DFT results

Crystal  Symmetry  Case  experimental value  Theory  Remark  Result
HfCoSi3  Cmmm  -  -  PET-OMat-S (machine-learned potential)  -  G_VRH 87.23 GPa; E_Hill 219.5 GPa; Hill-averaged Poisson ratio 0.258; aggregate compressional wave velocity V_P 6.096 km/s; polycrystalline shear wave velocity 3.481 km/s; elastic Debye temperature θ_D 468.6 K
GaAu5Sc6  C2/m  neutral Au vacancy (V_Au) (12-fold site), 36-atom simulation cell, with respect to the elemental phases  -  HSE06  doubtful: it includes the strain energy of another functional's geometry  formation energy E_f 2.12 eV
FePSe  P21/c  -  -  HSE12s  doubtful: the cells may differ in a second way, such as a distortion that only some of them made, so their differences needn't come from the stated change  calculated E_gap (HOMO-LUMO) 0.688 eV
W3Mo2S6Se4  Cm  sheet, 2 layers  -  r2SCAN+D3(BJ)  -  cleavage energy E_cl 0.48 J/m^2
InGaRu4Sc2  P4/mmm  -  -  PBEsol  -  volume per atom 15.3 A^3/atom
(11-20)-oriented VCaB4 surface  P6/mmm  film 7.6 angstroms in thickness  -  r²SCAN  -  γ_surf 2.14 J/m^2
Zr3Ge2  P4/mbm  -  -  TM  -  D(E) averaged from about 0.4 eV below to about 0.4 eV above E_F 0.725 states/eV per atom
(100)-oriented Ti5Ge surface  Cmmm  film 7.8 angstroms in thickness  -  HSE06  -  D(E) averaged from about 0.2 eV below to about 0.2 eV above E_F 0.603 states/eV per atom
PdRb2Cl3I  Amm2  neutral Rb self-interstitial (Rb_i), 28-atom simulation cell, with respect to the elemental phases  -  SCAN  doubtful: it includes the strain energy of another functional's geometry  formation energy E_f -1.80 eV
SnAg3  P63/mmc  -  SnAg3 (Pmmn): formation enthalpy -18.76 kJ/mol (298.15 K, solid-state EMF at 327-427 K)  MACE-MPA-0 (machine-learned potential)  -  formation enthalpy -0.02 eV per atom
Sc5GeS5  C2/m  substitutional Cl impurity at the S site (Cl_S) (site 2 of 3), 1/20 substitution  -  r²SCAN  -  cell parameter a 11.77 Å; unit-cell edge length b 5.263 Å; lattice parameter c 7.431 Å; average distance from the dopant site to its 5 nearest neighbors 2.741 Å; change in average atomic volume 0.193 %
ZrHf2Se6  C2/m  two-dimensional (2D) nanosheet, number of layers: 2  -  r2SCAN+D3(BJ)  doubtful  CBM effective mass 0.40 m0